DFT results

Within HISS+SOC, CuNiSr$_{2}$Sb$_{2}$ [P$\bar{6}$m2] (remark: without LO-TO splitting) is found to have an ω$_{max}$(Γ) of 201 cm^-1.
Within r²SCAN, Ag2InBSe4 [I-4] is found to have a lowest optical phonon frequency at Γ (imaginary shown as negative) of 18.64 cm^-1, a lattice thermal conductivity at room temperature, averaged over x, y and z of 0.625 W/m-K, a c-axis κ$_{lat}$ at room temperature of 0.542 W/m-K and an isotropic average of the lattice thermal conductivity tensor at room temperature in the absence of isotopic disorder of 0.630 W/m-K.
Within MACE-MPA-0 (machine-learned potential), In$_{6}$SbAs$_{5}$ [Cm] is found to have an E$_{form}$ of -0.11 eV/atom.
Within HSE03, InSr$_{3}$O [Pm$\bar{3}$m] (-1% equibiaxial strain in (001)) is found to have a D(E) averaged from about 0.2 eV below to about 0.2 eV above E$_{F}$ of 0.735 states/eV per atom, a strain energy per atom of 0.777 meV per atom and an average in-plane stress (σ$_{xx}$ + σ$_{yy}$)/2 (tensile > 0) of -0.424 GPa.
Within r2SCAN+rVV10, Mg6SSe2Te3 [Pm] is found to have a V/N of 28.8 Å³/atom.
Sn$_{3}$S$_{2}$Se$_{4}$ [P$\bar{3}$m1] (+1.5% equibiaxial strain in (0001)) was studied in r2SCAN+D3(BJ) (remark: without LO-TO splitting), where its ω$_{max}$(Γ) equals 317 cm^-1.
Al$_{2}$Co$_{3}$V [P4/mmm] (lattice parameters set to ZrCo$_{3}$Al$_{2}$ values) was studied in PBEsol+SOC, where its magnetization M equals 0.34 μB per atom.
Within HSE, HfRbCsCl$_{4}$Br$_{2}$ [I$\bar{4}$m2] is found to have a V/N of 34.2 Å³/atom.
Pb$_{2}$Si$_{3}$C$_{4}$Ge [I$\bar{4}$m2] was studied in MACE-MPA-0 (machine-learned potential) (remark: doubtful: it relaxed to a cell whose proportions differ from the given one's by over 8%; without LO-TO splitting), where its ω$_{max}$(Γ) equals 639 cm^-1.
In$_{2}$YCsI$_{4}$Br$_{2}$ [P1] (-1% [001] uniaxial strain) was studied in GGA-PBEsol, where its strain energy per atom equals 0.068 meV per atom and its σ (uniaxial, tension positive) equals -0.043 GPa.
GaMn$_{2}$AgSe$_{4}$ [I$\bar{4}$2m] (lattice parameters set to AgCd$_{2}$GaSe$_{4}$ values) was studied in HSE, where its computed E$_{g}$ equals 1.45 eV.
Co$_{3}$Ta$_{8}$C [P422] was studied in r²SCAN (remark: without LO-TO splitting), where its ω$_{max}$(Γ) equals 371 cm^-1.
Within r²SCAN, KTaF6 [P42/mcm] is found to have a density of 4.138 g/cm3, a mean nearest-neighbour (NN) spacing of 1.994 angstrom, a lattice parameter along the a axis of 5.264 angstrom, a lattice parameter c of 9.674 angstrom and an average of the 4 shortest interatomic distances from the K site of 2.602 angstrom.
Ga2BNP2 [Cm] was studied in DFT-LDA (remark: doubtful: the gap is so narrow that the bands may be inverted), where its effective mass of electrons equals 0.35 mₑ.
Zn$_{2}$PtTi$_{3}$ [P4mm] was studied in PET-OMat-S (machine-learned potential), where its polycrystalline shear modulus in the Voigt-Reuss-Hill approximation equals 44.06 GPa, its polycrystalline Young's modulus (Hill) equals 118.0 GPa, its C$_{11}$ equals 141.0 GPa, its C$_{12}$ equals 120.4 GPa, its C$_{13}$ equals 105.2 GPa and its C$_{33}$ equals 157.2 GPa.
Within r2SCAN+D3(BJ)-ATM, La$_{4}$S$_{2}$TeSeH$_{4}$ [C2/m] (+2.4% equibiaxial strain in (001)) is found to have a lowest optical phonon frequency at Γ (imaginary shown as negative) of 79.76 cm^-1, an average ε$_{∞}$ of 7.246 and an orientationally averaged refractive index in the long-wavelength limit of 2.692.
Within GGA-PBEsol, HfSb$_{2}$ [I4/mmm] is found to have an electron-phonon resistivity at 300 K of 13.1 μΩ cm.
Ti$_{2}$LaKO$_{6}$ [Imm2] was studied in GGA-PBEsol, where its V/N equals 11.8 Å³/atom.
Within GGA-PBEsol, Zr$_{2}$Sc [I4/mmm] is found to have a bulk modulus B of 79 GPa.
In6AsP3Sb2 [P1] was studied in HSE, where its computed E$_{g}$ equals 0.48 eV.
Within WC, Sb$_{3}$Se$_{2}$ [R$\bar{3}$m] is found to have a D(E) averaged from about 0.2 eV below to about 0.2 eV above E$_{F}$ of 0.604 states/eV per atom.
Zn$_{7}$S$_{3}$Te$_{4}$ [Imm2] was studied in MACE-MPA-0 (machine-learned potential), where its E$_{form}$ equals -0.58 eV/atom.
SnHfSi$_{2}$CGe$_{3}$ [Cm] was studied in GGA-PBEsol, where its E$_{form}$ equals 0.21 eV/atom.
Within HSE, Rh$_{2}$TaMg [P4/mmm] (remark: doubtful: it relaxed to a cell whose proportions differ from the given one's by over 8%) is found to have an E$_{form}$ of -0.74 eV/atom.
Zn$_{3}$Hg$_{2}$SSe$_{4}$ [R3m] (+3.6% equibiaxial strain in (11$\bar{2}$0)) was studied in Stillinger-Weber (force field), where its lowest optical phonon frequency at Γ (imaginary shown as negative) equals 33.77 cm^-1.
Cd3AlB8 [P6/mmm] was studied in GGA-PBEsol (remark: without LO-TO splitting), where its ω$_{max}$(Γ) equals 878 cm^-1.
MoWV$_{2}$ [Fm$\bar{3}$m] (P = 3 GPa) was studied in DFT-LDA, where its V/N equals 13.6 Å³/atom.
Within DFT-LDA, Si$_{3}$N [P6$_{3}$22] is found to have a V/N of 12.1 Å³/atom.
Sn$_{5}$GeSi$_{3}$C$_{3}$ [Cm] was studied in GGA-PBEsol (remark: doubtful: it relaxed to a cell whose proportions differ from the given one's by over 8%), where its V/N equals 20.3 Å³/atom.
BiLiTe$_{2}$ [R$\bar{3}$m] was studied in r²SCAN, where its V/N equals 29.8 Å³/atom.
In experiments on MgZnO2 (alloy, P63mc), the band gap is 4.5 eV (film). MgZnO2 [P-4m2] (+2% uniaxial strain along [001]) was studied in rMGGAC, where its computed minimum direct band gap equals 2.587 eV.
Ga$_{2}$CoSe$_{4}$ [I$\bar{4}$2m] was studied in DFT-LDA (remark: doubtful: it includes the strain energy of another functional's geometry), where its E$_{form}$ equals -0.34 eV/atom.